When unstrained Mg2Ni (P6222) is measured, the volume is 17.25 Å³/atom (diffraction). We ran EAM (force field) on hexagonal Mg2Ni (P6222) (+1.2% biaxial strain in the (10-10) plane) and found that its volume is 19.4 Å^3/atom. We ran DFT (PBE) on BeCd2Se2Te (P3m1) and found that its volume is 27.4 Å^3/atom. We ran PET-OMat-S (machine-learned potential) on In5PAs2Sb2 (R3m) (+1.5% (0001) biaxial strain) and found that its strain energy per atom is 3.733 meV atom⁻¹ and its mean in-plane stress σ_∥ (positive = tensile) is 1.268 GPa. We ran DFT (PBE) on ScSbS3 (Immm) (under an applied pressure of 4 GPa) and found that its a-axis length is 3.616 angstrom, its b-axis length is 5.100 angstrom, its c lattice constant is 22.21 angstrom, its crystallographic density D_x is 4.262 g/cm^3, its mean NN distance is 2.577 angstrom and its average S-site bond length (6 nearest neighbors) is 2.785 angstrom. When TiPt3Si4 (Pm) (under an applied pressure of 6 GPa) is calculated with DFT (PBE), the computed VBM–CBM gap is 0.00 eV. In experiments on IrSn2 (cF12, Fm-3m) at ambient pressure, a = 6.34 Å. When IrSn2 (Fm-3m) (under an applied pressure of 2 GPa) is calculated with DFT (PBEsol), the a-axis length is 6.306 angstrom, the crystallographic density D_x is 11.38 g/cm^3, the mean NN distance is 2.731 angstrom, the shortest center-to-vertex distance in the Ir coordination polyhedron is 2.731 angstrom, the first-shell Ir bond distance (max.) is 2.731 angstrom and the change in cell volume is -1.459 %. When NaLiTaNbO6 (C2) is calculated with DFT (PBEsol), the computed VBM–CBM gap is 3.84 eV. When Ba2SrTi3O9 (Pmm2) (-1% [100] uniaxial strain) is calculated with rigid-ion Morse (force field) (remark: doubtful), the volume is 12.5 Å^3/atom. When InVP2Br2 (P-6m2) (same cell size and shape as InVP2I2) is calculated with PBE+D3(BJ), the computed VBM–CBM gap is 0.00 eV. We ran DFT (LDA) on SnMoSSe3 (P3m1) and found that its DOS within ~0.2 eV of E_F is 0.364 states/eV per atom. When Sn2HfRuO6 (C2/m) is calculated with DFT (PBEsol), the volume is 12.6 Å^3/atom. We ran DFT (PBE) on an atomically thin sheet of SbScSeTe2 (remark: doubtful) and found that its CBM depth below vacuum is 3.54 eV. When unstrained SiC (phase not stated) is measured, the static permittivity is 9.7 (substrate material). We ran DFT (PBE) on wurtzite carborundum (-0.5% (0001) biaxial strain) and found that its static relative permittivity is 10.5. We ran rVV10 on InB2N2Sb (Cm) and found that its volume is 20.9 Å^3/atom. Experiment gives unstrained VNi2 (Immm) a volume of 11.57 Å³/atom (diffraction). We ran DFT (LDA) on Pt2Mo-type VNi2 (Immm) (-2% [010] uniaxial strain) and found that its volume is 10.6 Å^3/atom. We ran PBE+D3(BJ) on an atomically thin sheet of Bi2Se2Te and found that its computed VBM–CBM gap is 1.13 eV. We ran DFT (PBE) on Co2FeIn (P4/mmm) and found that its E_form is 0.04 eV atom⁻¹. When YGa3Al2N6 (Cm) is calculated with DFT (r2SCAN), the effective mass of electrons is 0.23 m0. We ran DFT (r2SCAN) on Ru4PbSi3 (R3) and found that its crystallographic density D_x is 9.858 g/cm^3, its mean NN distance is 2.443 angstrom, its a-axis length is 6.789 angstrom, its c lattice constant is 8.808 angstrom and its average Pb-site bond length (13 nearest neighbors) is 2.867 angstrom. We ran PET-OMat-S (machine-learned potential) on HfZrPtAl (F-43m) (remark: without LO-TO splitting) and found that its ω_max(Γ) is 236 cm-1. We ran DFT (PBE) on Ag2NiSn (Pmn21) (-0.8% (010) biaxial strain) and found that its DOS within ~0.2 eV of E_F is 0.472 states/eV per atom. When Be5Fe2Al4 (C2/m) is calculated with WC, the DOS within ~0.4 eV of E_F is 0.376 states/eV per atom. When Ca2SbTaO6 (I4/m) (under an applied pressure of 2 GPa) is calculated with DFT (PBE), the volume is 13.8 Å^3/atom. We ran hybrid DFT (HSE06) on In2GaAlN4 (Pm) and found that its computed minimum direct band gap is 1.644 eV.